At the HSE12 level, the (10-10) surface of BaCu2Al [R-3m] (12.3 Å film) shows a calculated bandgap energy of 0.00 eV.
According to HISS+SOC, a (010) slab of YTaN2O [Pmc21] (slab thickness = 6.1 Å) has a calculated bandgap energy of 3.02 eV. In experiments on bulk YTaN2O (alloy, Pnma), the band gap is 2.1 eV (diffuse reflectance).
According to DSH, BaSrIn4O8 [Pm] has a calculated bandgap energy of 4.79 eV.
At the HSE06 level, a (010) slab of Sc2InN3 [C2/c] (slab thickness = 4.8 Å) shows a calculated bandgap energy of 0.42 eV.
At the HSE06 level, germanium disulphide (GeS2) [Fdd2] shows a calculated bandgap energy of 3.54 eV. Measurements on GeS2 (amorphous) find an optical gap of 3.07 eV.
At the r2SCAN+rVV10 level, Ti2NbC2N [I4mm] shows a calculated bandgap energy of 0.00 eV.
At the HISS level, a (110) slab of MgNi2Al [Fm-3m] (slab thickness = 10.3 Å) shows a calculated bandgap energy of 0.00 eV.
According to HSE06, a (100) slab of BaNbRhAs2 [I-4m2] (slab thickness = 8.2 Å) has a calculated bandgap energy of 0.00 eV.
According to PBEsol, BaSrCa2Cu2N2 [Amm2] has a calculated bandgap energy of 0.00 eV.
According to HSE06, a (100) slab of SrZn3 [Pmmn] (slab thickness = 4.3 Å) has a calculated bandgap energy of 0.00 eV.
At the CAM-B3LYP level, Au2HgGeS4 [Pmn21] shows a calculated bandgap energy of 4.32 eV.
According to HSE06, a (110) slab of MgCd2Se3 [C2/m] (slab thickness = 11.2 Å) has a calculated bandgap energy of 1.62 eV.
At the GW (G₀W₀@r2SCAN) level, ScAlSe2Te [Imm2] shows a calculated bandgap energy of 1.49 eV.
According to HSE06, Cs2Rb2Ag3AuS2Se2 [P1] (remark: doubtful: the cells may differ in a second way, such as a distortion that only some of them made, so their differences needn't come from the stated change) has a calculated bandgap energy of 2.71 eV.
At the mBEEF level, the (110) surface of RbSb2 [C2/m] (8.0 Å film) shows a calculated bandgap energy of 0.78 eV.
At the r2SCAN level, a (010) slab of PbCd3S4 [Cm] (slab thickness = 6.3 Å) shows a calculated bandgap energy of 1.98 eV.